DFT results

1. GaInSSe (space group P-6m2), neutral missing Se atom, 32-site supercell, all Δμ = 0 relative to the elemental phases: PBE+D3(BJ) (remark: doubtful) E_f 1.74 eV
2. NiPt3Si4 (space group Cmc2_1): DFT-PBE (remark: doubtful: it includes the strain energy of another functional's geometry) heat of formation -0.62 eV atom⁻¹
3. (11-20) HgMg3STe3 surface (space group P3m1), d_slab = 4.5 Å: DFT-PBEsol conduction band minimum below the vacuum level 3.28 eV
4. NbW3S8 (space group Cm), sheet, 2 layers: PBE+D3(BJ) density of states within about 0.2 eV of the Fermi energy 0.324 states/eV per atom
5. WMoSO3 (space group Amm2): DFT-r2SCAN S–neighbour distance averaged over the 3 closest atoms 2.322 Å
6. (110) VTaC2 surface (space group P4/mmm), d_slab = 4.3 Å: DFT-r2SCAN (remark: doubtful: it includes the strain energy of another functional's geometry) γ_surf 1.63 J m⁻²
7. WMoS2Te2 (space group Cm), sheet, 1 layer: HSE06@PBE calculated band gap 1.72 eV
8. (0001) Ni2Co surface (space group P-3m1), d_slab = 12.0 Å: DFT (LDA) density of states within about 0.2 eV of the Fermi energy 1.313 states/eV per atom, spin polarization around the Fermi energy -75.27 %, highest spin magnetic moment among all atomic sites 1.753 Bohr magnetons
9. (001) TiHf2C3 surface (space group Immm), d_slab = 4.8 Å: DFT-r2SCAN E_vac − EF 3.48 eV
10. AlInCuMn (space group P4mm): DFT-PBE minimum optical phonon frequency ω_min at the Γ point (imaginary modes negative) 99.11 cm^-1
11. (001) body-centered cubic niobium metal surface, d_slab = 11.4 Å: DFT-PBEsol E_vac − EF 3.62 eV; vs measured: work function 4.02 eV (bcc, single crystal, (001) face)
12. beta-silicon nitride, neutral Li interstitial, supercell of 42 atoms, under silicon-rich conditions: AM05 (remark: doubtful: it includes the strain energy of another functional's geometry) E_f 2.15 eV
13. TiSi3C4 (space group P3m1), neutral Ti interstitial, 32-atom cell: DFT (LDA) calculated E_LUMO − E_HOMO 0.000 eV
14. β-bismuth monoiodide (space group C2/m), Se-for-I substitution (site 2 of 2), 1-in-12 replacement: DFT-HSE06 calculated largest eigenvalue gap in the neighborhood of the Fermi level 0.557 eV, calculated E_LUMO − E_HOMO 0.000 eV, highest spin magnetic moment among all atomic sites 0.156 Bohr magnetons; vs measured: BiI (C2/m): band gap 0.12 eV (at 316 K, by angle-resolved photoemission, on a single crystal)
15. InAlN2 (space group P3m1): HSEsol calculated band gap 2.05 eV; vs measured: Al0.5In0.5N (alloy, wurtzite, P63mc): optical gap 2.56 eV (film, sputtered on sapphire, degenerate n-type 10^20-10^21 cm-3, Burstein-Moss shifted)
16. (100) ordered Zr0.25Ti0.75O2 surface (space group Cmmm), d_slab = 9.9 Å: DFT-PBE mean nearest-neighbour distance 1.909 Å, slab thickness between the outermost nuclei 9.160 Å, closest atom–atom distance 1.792 Å
17. SnGe5N8 (space group Pm): MS2 calculated band gap 1.79 eV
18. (100) ordered Sn0.5Si0.5 surface (space group I-4m2), d_slab = 8.0 Å: DFT-PBE mean nearest-neighbour distance 2.746 Å, slab thickness between the outermost nuclei 5.575 Å, closest atom–atom distance 2.719 Å
19. Sn6C5Ge (space group P3m1), Ga-for-Sn substitution (site 3 of 6), with 16.7% gallium: rVV10 density of states within about 0.4 eV of the Fermi energy 0.112 states/eV per atom
20. rhombohedral Sn2K2O3, Bi-for-Sn substitution, 1-in-8 replacement: DFT-PBE (remark: doubtful) total spin magnetic moment of the cell 0.951 Bohr magnetons
21. MoTiTe4 (space group P-6m2), neutral Mo-on-Ti antisite, biaxially strained by +1.5% in the (0001) plane, cell of 24 atoms: rev-vdW-DF2 density of states within about 0.4 eV of the Fermi energy 0.449 states/eV per atom
22. (10-10) Ta2ZrC3 surface (space group P-3m1), d_slab = 8.3 Å: optB88-vdW E_vac − EF 4.82 eV
23. Cu2Na2TeO6 (space group C2/m): DFT-HSE06 highest spin magnetic moment among all atomic sites 0.735 Bohr magnetons
24. MnP-type palladium monosilicide (space group Pnma), neutral missing Pd atom, supercell of 32 atoms, under silicon-rich conditions: DFT-PBEsol E_f 0.94 eV
25. Zn2SSe (space group P3m1), (11-20) surface, 9.9 Å film: HSE06+D3(BJ)-ATM conduction band minimum below the vacuum level 3.39 eV
26. (100) Ni3Nb surface (space group Pmmn), d_slab = 6.4 Å: DFT-r2SCAN E_vac − EF 4.73 eV
27. GaAl2ScO6 (space group R3): DFT-r2SCAN a-axis length 4.953 Å, length of lattice vector c 13.52 Å
28. (100) TiHfGe2Si2 surface (space group C2), d_slab = 8.8 Å: DFT (LDA) density of states within about 0.2 eV of the Fermi energy 0.515 states/eV per atom
29. stishovite (SiO2) (space group P42/mnm), neutral O vacancy, 24-atom cell: DFT-PBEsol calculated largest eigenvalue gap in the neighborhood of the Fermi level 3.595 eV, calculated E_LUMO − E_HOMO 3.595 eV; vs measured: undoped SiO2 (P42/mnm): optical gap 8.75 eV (single crystal, 290 K, optical absorption threshold)
30. InAlAs2 (space group R3m), neutral Al vacancy (site 1 of 2), 32-atom cell: DFT-PBEsol mean outward displacement of first-shell atoms from the defect site -0.258 Å, maximum host-atom displacement 0.768 Å
31. MnS (space group R-3m), neutral Mn vacancy, 28-atom cell: DFT-PBEsol (remark: doubtful: the moment doesn't fit the electron count, so bands are partly filled on this k-mesh) total spin magnetic moment of the cell 4.159 Bohr magnetons, highest spin magnetic moment among all atomic sites 3.911 Bohr magnetons
32. Pb2GeSi3N8 (space group Pm): DFT-PBE CBM effective mass 0.31 m0